Mg2Nb2IBr7 in Cm by HSE06+D3(BJ) (remark: doubtful) -> calculated smallest direct gap 0.504 eV
SrCu2O3 in Cmmm by HSE06 hybrid DFT -> density of states within about 0.2 eV of the Fermi level 0.218 states/eV per atom
Ba2Ca2SbTe2Cl in I4/mmm, tetragonal by PET-MAD-S 1.6 (machine-learned potential) (remark: doubtful: the cell and its end members may not have kept one structure) -> energy of mixing from Ba4SbTe2Cl and Ca4SbTe2Cl in the I4/mmm structure 47.44 meV/atom
sodium hexafluorohafnate(IV) (Na2HfF6) in P-62m, hexagonal by PET-MAD-S 1.6 (machine-learned potential) -> elastic constant C44 28.91 GPa, Poisson's ratio (Hill average) 0.298, longitudinal speed of sound in a polycrystal 4.578 km/s, transverse speed of sound in a polycrystal 2.456 km/s, elastic Debye temperature 366.8 K
Li2TiF6 in P-31m, +3.38% shear strain between [0001] and [1-100] by GGA-PBEsol -> calculated smallest direct gap 4.836 eV
SnSi4Ge2C in Cm, monoclinic, (001)-plane biaxial strain: -1.5% by DFT-LDA -> mean in-plane stress, positive in tension -2.318 GPa
K2TeBr4I2 in I4/m, +1.5% biaxial strain in the (001) plane by r2SCAN meta-GGA -> lattice constant a 7.751 Å, lattice constant c 11.41 Å, density 3.776 g/cm³, mean distance to the nearest neighbour 2.946 Å, shortest distance from Br to its first shell of neighbours 2.726 Å, longest distance from Br to its first shell of neighbours 2.726 Å
MgAgAs-type ScAuSn, -3% [001] uniaxial strain by DFT-LDA (remark: doubtful: the gap is so narrow that the bands may be crossed or inverted) -> calculated band gap 0.02 eV
MnP-type platinum monogermanide, (001)-plane biaxial strain: -1.5% by r2SCAN meta-GGA -> lattice constant a 5.689 Å, lattice constant b 3.662 Å, lattice constant c 6.217 Å, density 13.73 g/cm³, mean distance to the nearest neighbour 2.476 Å, shortest distance from Pt to its first shell of neighbours 2.476 Å [expt.: PtGe (Pnma): a = 5.719, b = 3.697, c = 6.084 Å (diffraction, on the paper's own axes)]
α-WSnO4 by HSE06 hybrid DFT -> lattice constant a 5.652 Å, lattice constant b 11.70 Å, lattice constant c 5.032 Å, density 7.314 g/cm³, mean distance to the nearest neighbour 1.881 Å, shortest distance from Sn to its first shell of neighbours 2.184 Å [expt.: a = 5.627, b = 11.649, c = 4.997 Å (diffraction, on the paper's own axes)]
InAlPAs in Pmm2, orthorhombic, -3.6% equibiaxial strain in (010), other strain components zero by HSE06 hybrid DFT -> calculated band gap 1.55 eV
BeAl2Te4 in I-4, tetragonal by PBEsol+D3(BJ) -> calculated band gap 1.81 eV
AgBSe2 in C2/c, monoclinic by GGA-PBEsol -> hole mass (harmonic mean over directions) 0.562 m_e, shear modulus (Hill average) 14.80 GPa, Young's modulus (Hill average) 36.75 GPa, highest zone-centre vibration of the computed cell 714.1 cm⁻¹, Poisson's ratio (Hill average) 0.241, longitudinal speed of sound in a polycrystal 2.799 km/s
In7P5Sb2 in R3m, rhombohedral by r2SCAN meta-GGA -> lattice constant a 4.302 Å, lattice constant c 74.13 Å, density 5.039 g/cm³, mean distance to the nearest neighbour 2.592 Å
Na4AuI2Cl in P2/m, monoclinic by r2SCAN meta-GGA -> volume 29.0 Å³/atom
PdSbAs in Pmn21, orthorhombic, (001)-plane biaxial strain: +0.8% by r2SCAN meta-GGA -> volume 21.6 Å³/atom
β-beryllium monoxide by optPBE-vdW -> volume 7.3 Å³/atom [expt.: volume = 6.97 Å³/atom (diffraction)]
Ca3GeO in Imma, orthorhombic, (001)-plane biaxial strain: +2.25% by r2SCAN meta-GGA -> volume 21.6 Å³/atom [expt.: unstrained Ca3GeO (Pm-3m): volume = 21.14 Å³/atom (diffraction)]
MoTi5N6 in P4/mmm by r2SCAN+SOC -> formation energy -1.65 eV/atom
Cd2GeSiP4 in I-4, tetragonal by GGA-PBEsol -> volume 21.5 Å³/atom
Ta5TiCN5 in P3m1, trigonal by HSE06 hybrid DFT -> volume 10.6 Å³/atom
TiMo2SiC4 in P3m1, trigonal by SevenNet-l3i5 (machine-learned potential) (remark: doubtful: it relaxed to a cell whose proportions differ from the given one's by over 8%; without LO-TO splitting) -> highest zone-center phonon 788 cm-1
Ta2Al5Co in Cmmm by r2SCAN meta-GGA (remark: not the ground state) -> formation energy -0.23 eV/atom
cubic titanium disulphide by PET-OMAD-S (machine-learned potential) -> volume 18.5 Å³/atom [expt.: TiS2 (C2/m): volume = 39.12 Å³/atom (diffraction)]
RbHgAlF6 in P312, trigonal by r2SCAN meta-GGA -> volume 17.5 Å³/atom
Mg3Sc4Ru in P4/mmm by SevenNet-l3i5 (machine-learned potential) -> lowest optical phonon at the zone centre (negative if imaginary) 60.52 cm⁻¹
Cs5AuCl4 in I4/mmm, tetragonal by PET-OMat-S (machine-learned potential) -> volume 45.7 Å³/atom
Y3GaInN5 in Imm2 by GGA-PBEsol -> electron effective mass 0.14 m_e
CoAuSn4 in P4/mmm by TPSS (remark: doubtful: it includes the strain energy of another functional's geometry) -> formation energy -0.10 eV/atom
Sc2HfP2 in Immm by r2SCAN meta-GGA -> formation energy -1.20 eV/atom
BaCaW2O8 in I-4 by DFT-LDA (remark: doubtful: it includes the strain energy of another functional's geometry) -> energy of mixing from CaWO4 and BaWO4 in the I41/a structure 35.57 meV/atom
Cu2CdSiSe4 in I-42m by HSE06 hybrid DFT (remark: without LO-TO splitting) -> highest zone-center phonon 423 cm-1